DFT (r2SCAN) run on Ba3W2O9 in P6_3/mmc finished: volume = 14.8 Å³ per atom [measured: Ba3W2O9 (R-3c): volume 14.77 Å³/atom (diffraction)]
DFT (PBE) run on ThAu2 in P6/mmm finished: volume = 23.0 Å³ per atom [measured: volume 22.06 Å³/atom (diffraction)]
DFT (PBE) run on OsAl3 in P6_3/mmc finished: density = 7.17 g/cm³, energy above competing phases = 11 meV/atom, cohesive energy = 5.11 eV/atom, states at Fermi level = 0.26 per eV per atom
Our DFT code (LDA) run on ⅔ CN + ⅓ SiH3 on the C face of 3C-SiC(111) at −0.5% strain (remark: counted from the hydrogen-terminated face) finished: added surface stress = -4.84 N/m
PBE with harmonic solubility and trapping run on H in vacancy-containing W (c_vac = 4 ppm, T = 480 °C) finished: log10 of the apparent Sieverts' constant in mol/(m³ Pa^½) = -3.28
r2SCAN+rVV10 run on BaLa2O2F4 in P-3m1 finished: hole self-trapping energy = 0.71 eV, depth of the self-trapped hole's level = 2.25 eV, hole hopping barrier = 0.14 eV
Our DFT code (PBEsol) run on SiC: 4H-SiC with 1 C, 1 N and 1 O added, and 2 Si removed, structure 24a540 finished: energy from the start = -14.91 eV
Our DFT code (r2SCAN) run on ZnTe–CdTe alloy (10% CdTe) doped with P to 10^16.67 cm⁻³ and grown at 700 °C at anion share 0.2 (remark: an upper limit) finished: log10 of the compensating charge per cm³ = 12
DFT (PBE) run on BaSi2 in P6/mmm, (11-20) surface finished: surface energy = 0.35 J/m²
Our DFT code (PBE) run on TiC/AlN (14 ML)/GaN at +0% strain with In in channel layer 3 (remark: planes in order from the GaN) finished: sheet density = 20.4 10¹²/cm², mean barrier height = 2.19 eV, least buckling of a nitride plane = 0.58 Å, depth of the electron gas = 5.86 Å, subband splitting = 0.947 eV
Our DFT code (PBEsol) run on CdTe: CdTe with 2 Cl added and 3 Te removed, in charge state +2, structure 61010a finished: energy from the start = -0.32 eV
r2SCAN+rVV10 run on NaBaP in P-62m finished: formation energy = -0.99 eV per atom
VASP (PBEsol with hybrid band edges) run on WS2, doped with 10^20.7 cm⁻³ Nb, grown at 900 °C with anion share 0.8 finished: log10 of the holes per cm³ = 20.70, supersaturation = 0.242 eV
DFT (r2SCAN) run on LaN in I4mm finished: volume = 18.8 Å³ per atom [measured: LaN (Fm-3m): volume 18.62 Å³/atom (diffraction)]
DFT (PBE) run on Gd3Sc3Pd2Ge in P-62m finished: formation energy = -0.59 eV per atom
r2SCAN+rVV10 run on PaHfTc2 in Fm-3m finished: theoretical band gap = 0.00 eV